Simulation summary

PbF4 (lead tetrafluoride) [No. 139] by PBE0@PBE → calculated direct band gap 4.914 eV
Al1 Na3 P2 [No. 72] by HSE06+D3(BJ) → calculated direct band gap 2.361 eV
InGaZnO4 (IGZO) [No. 160], (11-20) slab, 8.3-Å-thick slab by PBEsol+D3(BJ) → calculated direct band gap 1.607 eV [experiment: bulk InGaZnO4 (R-3m): band gap = 3.5 eV (single crystal)]
tetragonal SiS2 [I-42d], (110) surface, 9.5 Å film by PBE0@PBE → calculated direct band gap 4.178 eV
(001) scandium aluminate perovskite surface, 7.5-Å-thick slab by r²SCAN → calculated direct band gap 4.159 eV
NaBiS2 (sodium bismuth sulfide) [No. 166], (11-20) slab, 4.1-Å-thick slab by HSE → calculated direct band gap 3.300 eV [experiment: NaBiS2 (alloy, Fm-3m): band gap = 1.4 eV (nanostructure, optical absorption)]
(10-10) wurtzite gallium nitride surface [No. 186], 11.2-Å-thick slab by HSE06@PBE → calculated direct band gap 2.651 eV [experiment: bulk GaN (wurtzite, P63mc): band gap = 3.4 eV (at Γ)]
(010) Al1 As4 Ga3 surface [No. 8], 7.9-Å-thick slab by GGA-PBEsol → calculated direct band gap 1.706 eV [experiment: Ga0.75Al0.25As (alloy, F-43m): band gap = 1.81 eV (film, 300 K, direct, reflectivity)]
ZnInAlO4 [R3m], (11-20) surface, 8.2 Å film by HSE → calculated direct band gap 3.180 eV
InAl2AsSb2 [P3m1] by r²SCAN (remark: doubtful: the gap is so narrow that the bands may be crossed or inverted) → calculated direct band gap 0.065 eV
(100) Ge1 O4 Si1 surface [No. 65], 6.1-Å-thick slab by HSE06@PBE → calculated direct band gap 5.182 eV
LiZnP (lithium zinc phosphide), (110)-oriented film, around 8 Å in thickness by GGA-PBEsol → calculated direct band gap 1.478 eV
Pd3P2S8 [P-3m1], sheet, 2 layers by GGA-PBEsol → calculated direct band gap 1.744 eV
(111) cuprite cuprous oxide surface, 9.8-Å-thick slab by HSE03 → calculated direct band gap 1.634 eV [experiment: bulk Cu2O (Pn-3m): band gap = 2.2 eV (0 K)]
wurtzite aluminum arsenide by PBE0@PBE → calculated direct band gap 3.133 eV [experiment: AlAs (F-43m): smallest direct gap = 3.1 eV (300 K, at Gamma)]
3R-MoSSe [No. 160], two-dimensional (2D) nanosheet, number of layers: 3 by HSE06@PBE → calculated direct band gap 1.200 eV